Simulation summary

formula & symmetry & system & functional & remark & result & experiment \\
\hline
In$_3$P$_2$As & C222, no. 21 & - & GGA-PBE & - & volume 27.3 Å³/atom & - \\
Ge$_3$S$_2$Se & P$\bar{3}$m1, no. 164 & - & r²SCAN & - & shear modulus (Hill average) 48.40 GPa; Young's modulus (Hill average) 116.8 GPa; elastic constant C11 126.7 GPa; elastic constant C12 28.18 GPa; elastic constant C13 44.43 GPa; elastic constant C33 110.9 GPa & - \\
ordered Mo$_{0.5}$W$_{0.5}$ & P4/mmm, no. 123 & - & GGA-PBEsol & - & density of states within about 0.2 eV of the Fermi level 0.809 states/eV per atom; mean Fermi velocity 6.664 10⁵ m/s & - \\
Ti$_5$CN$_4$ & I4/m, no. 87 & - & LDA & - & calculated band gap 0.00 eV & - \\
lead zirconium titanium oxide Pb$_3$Zr$_2$TiO$_9$ & Pm, no. 6 & - & GGA-PBE & doubtful & mean electron effective mass 0.56 m_e & - \\
rutile (TiO$_2$) & - & -3% biaxial strain in the (001) plane & GGA-PBEsol & - & volume 10.0 Å³/atom & unstrained TiO2 (P42/mnm): volume = 10.41 Å³/atom (diffraction) \\
CeOTe & P3m1, no. 156 & -0.8% biaxial strain in the (11-20) plane & LDA & doubtful & density of states within about 0.2 eV of the Fermi level 0.736 states/eV per atom; spin polarisation near the Fermi level 19.06 % & - \\
ordered InSe$_{0.75}$S$_{0.25}$ & P3m1, no. 156 & - & LDA & doubtful: the gap is so narrow that the bands may be inverted & mean electron effective mass 0.07 m_e & - \\
ordered MgTe$_{0.75}$S$_{0.25}$ & Cm, no. 8 & - & r²SCAN+rVV10 & - & mean electron effective mass 0.29 m_e & - \\
Tl3BrI2 & P4/mmm & - & GGA-PBEsol & - & volume 33.6 Å³/atom & - \\
indium gallium aluminum nitride InGaAlN$_3$ & Cm, no. 8 & - & GGA-PBE & - & volume 12.7 Å³/atom & - \\
MoTe2 & - & sheet & LDA & - & electron affinity 3.91 eV & - \\